First-principles data

AsO10PSb2 in C2, uniaxial strain ∥ [001]: -0.75% by DFT (PBE) -> longest As–X distance (X = first-shell neighbor) 1.719 Å, mean strain normal to the load axis 0.056 %
Al2Ga3InP6 in Cm by PET-MAD-S 1.6 (machine-learned potential) -> G_Hill 44.97 GPa, Hill-averaged Young's modulus 113.0 GPa, VRH Poisson's ratio 0.257, HV (empirical estimate) 6.790 GPa, vL (polycrystal) 6.113 km s⁻¹, transverse elastic wave velocity in the polycrystal 3.497 km s⁻¹
Ag2Na in Fd-3m by DFT (PBEsol) -> VRH Poisson's ratio 0.292, vL (polycrystal) 3.819 km s⁻¹, transverse elastic wave velocity in the polycrystal 2.070 km s⁻¹, θD from elastic constants 252.8 K [experiment: Debye temperature = 233 K (polycrystal, calorimetric, low-temperature heat capacity)]
CdMoO6Te, 2D sheet, uniaxial strain εyy = +1.5%, y in-plane and ⊥ shortest lattice vector by DFT-LDA -> conduction band minimum below the vacuum level 5.15 eV
S4SeZn5 in I-4m2, under biaxial strain of +2.4% in the (001) plane, other dimensions fixed by DFT (PBEsol) -> orientationally averaged effective hole mass (harmonic average) 0.326 m_e, E_strained − E_unstrained 10.42 meV/atom, mean in-plane stress (negative in compression) 3.563 GPa
K2Li8NbO10Sb in P1 by DFT (PBEsol) -> crystallographic density Dx 3.550 g cm⁻³, mean nearest-neighbour distance 1.990 Å, lattice parameter along the a axis 5.792 Å, lattice parameter b 5.895 Å, c lattice constant 8.109 Å, mean bond length between the Sb site and its 5 nearest neighbours 1.989 Å
Pb2SeTe in R-3m by MACE-MPA-0 (machine-learned potential) -> atomic volume 32.8 Å3/atom
Sc2Ge2Te5 in P-3m1 by rev-vdW-DF2 -> atomic volume 28.5 Å3/atom
μ-phase Fe6Ta7, moments aligned ferromagnetically by DFT (PBE) -> net magnetization 0.56 μB/atom
Ag in Fm-3m by WC -> electronic DOS in a window of about ±0.2 eV centered on the Fermi energy 0.263 states/eV per atom, mean Fermi velocity ⟨vF⟩ 14.17 10⁵ m/s
HfZrN2 in P4mm by PET-MAD-S 1.6 (machine-learned potential) -> B0 218 GPa
Cl3V in R-3, under biaxial strain of +1.5% in the (0001) plane, other dimensions fixed by rVV10 (remark: not the ground state) -> mean nearest-neighbour distance 2.401 Å, shortest Cl–X distance (X in the first shell) 2.401 Å, longest Cl–X distance (X = first-shell neighbor) 2.403 Å
Cd2SSe in R-3m by DFT (PBE) -> electronic DOS in a window of about ±0.2 eV centered on the Fermi energy 0.109 states/eV per atom
IrNiPt2Si4 in Pm by MACE-MPA-0 (machine-learned potential) (remark: without LO-TO splitting) -> highest optical phonon frequency at Γ 410 cm⁻¹
B2NP in P-6m2 by DFT-LDA -> C44 10.50 GPa
SSn5Te4 in I4/mmm by vdW-DF-C09 -> ΔHf -0.38 eV atom⁻¹